We ran RPBE on filled skutterudite CaFe₄Sb₁₂ (on the lattice of SrFe4Sb12) and found that its largest on-site spin moment is 0.676 μB.

We ran DFT-PBE on an ultrathin sheet of cadmium iodide (-1% biaxial strain in its plane) and found that its conduction-band effective mass is 0.49 m_0.

When ScGe2TaO6 (space group Pmm2) is calculated with DFT (LDA) (remark: doubtful: it includes the strain energy of another functional's geometry), the formation enthalpy is -2.49 eV/atom.

When ordered Pd₂Ge₀.₅Si₀.₅ (space group Pmmn, No. 59) (at 6 GPa) is calculated with revTPSS, the density of states N(E) averaged over approximately EF ± 0.4 eV is 0.429 states/eV per atom.

When NbWIr₆ (space group P6̄m2, No. 187) (+2% uniaxial strain along [0001]) is calculated with CHGNet 0.3.0 (machine-learned potential), the volume per atom is 15.0 Å^3/atom.

When InGaS₃ (space group R3̄, No. 148) (+0.75% uniaxial strain along [0001]) is calculated with HSE06@PBE, the computed minimum direct band gap is 1.229 eV. In the lab, unstrained InGaS3 (P61) shows a band gap of 2.73 eV (imaging spectroscopic ellipsometry).

When tetragonal iron telluride is calculated with DFT (LDA), the magnetization M is 1.15 μ_B/atom.

We ran DFT (LDA) on A15 Nb₃Sb (-2.4% biaxial strain in the (001) plane) and found that its theoretical density is 9.751 g/cc, its average nearest-neighbour interatomic distance is 2.632 Å, its minimum distance from Nb to its nearest neighbors is 2.520 Å, its longest center-to-vertex distance in the Nb coordination polyhedron is 3.204 Å and its out-of-plane strain normal to (001) is 1.690 %. In experiments on unstrained Nb3Sb (β-W, Pm-3n), the density is 9.126 g/cm³.

We ran DFT-PBE on LaYAl₂O₆ (space group I4̄2m, No. 121) (-1.2% biaxial strain in the (001) plane) and found that its computed band gap Eg is 3.58 eV.

When Ba₂HgO₃ (space group C2/c, No. 15) is calculated with PBE0@PBE, the computed minimum direct band gap is 3.335 eV.

We ran DFT-PBE on alumina (space group Pna2₁, No. 33) (+1.5% shear strain between [001] and [010]) (remark: doubtful) and found that its hole conductivity effective mass (directional harmonic mean) is 6.223 m_0.

When MoRu (space group P6̄m2, No. 187) is calculated with PET-OMAD-S (machine-learned potential), the volume per atom is 14.3 Å^3/atom.

We ran PET-OMat-S (machine-learned potential) on Pt₃Ni₃GeSi₂ (space group I4̄m2, No. 119) and found that its volume per atom is 14.7 Å^3/atom.

We ran SCAN on an ultrathin sheet of Bi₂Te₂Se and found that its conduction band minimum below the vacuum level is 4.50 eV.

When TaOSe (space group Cmmm, No. 65) is calculated with DFT (r2SCAN), the volume per atom is 16.5 Å^3/atom.

We ran PET-OMAD-S (machine-learned potential) on Li₂Ge₅ (space group P4/mbm, No. 127) (remark: without LO-TO splitting) and found that its highest optical phonon frequency at Γ is 366 cm^-1.

When Pb₂HfNbO₆ (space group P4/mmm, No. 123) is calculated with AM05, the density of states N(E) averaged over approximately EF ± 0.2 eV is 0.335 states/eV per atom.

When antimony trisulfide (space group R3̄m, No. 166) (-0.5% biaxial strain in the (0001) plane) is calculated with rVV10, the volume per atom is 25.0 Å^3/atom. When unstrained Sb2S3 (Pnma) is measured, the volume is 24.37 Å³/atom (diffraction).

We ran GLLB-SC on ordered GaP₀.₅As₀.₅ (space group P3m1, No. 156) (+1.5% biaxial strain in the (0001) plane) and found that its conduction-band effective mass is 0.13 m_0.

When ordered AlP₀.₂₅Sb₀.₇₅ (space group Pmm2, No. 25) (+2% biaxial strain in the (001) plane) is calculated with DFT-PBEsol, the unit-cell edge length a is 4.319 Å, the b lattice parameter is 8.661 Å, the lattice parameter c is 5.841 Å, the theoretical density is 3.832 g/cc, the average nearest-neighbour interatomic distance is 2.543 Å and the minimum distance from Sb to its nearest neighbors is 2.657 Å.

We ran rSCAN on cobalt monosilicide (space group F4̄3m, No. 216) and found that its density of states N(E) averaged over approximately EF ± 0.2 eV is 0.465 states/eV per atom, its average Fermi velocity is 6.014 10⁵ m/s and its E − E(P213) is 1018 meV/atom.

When niobium nitride (space group I4₁md, No. 109) (-1.5% biaxial strain in the (001) plane) is calculated with DFT (r2SCAN), the strain energy per atom is 13.16 meV/atom and the avg. in-plane stress (+ = tension) is -12.95 GPa.

When PdPtNi₂O₄ (space group C2/m, No. 12) (+2.4% biaxial strain in the (100) plane) is calculated with DFT (LDA), the longest center-to-vertex distance in the Pd coordination polyhedron is 1.961 Å and the out-of-plane strain normal to (100) is -1.459 %.

We ran PBE0 on ordered GaP₀.₂As₀.₈ (space group R3m, No. 160) and found that its computed minimum direct band gap is 2.303 eV. In the lab, GaP0.2As0.8 (alloy, F-43m) shows a band gap of 1.65 eV (300 K, direct, electroreflectance).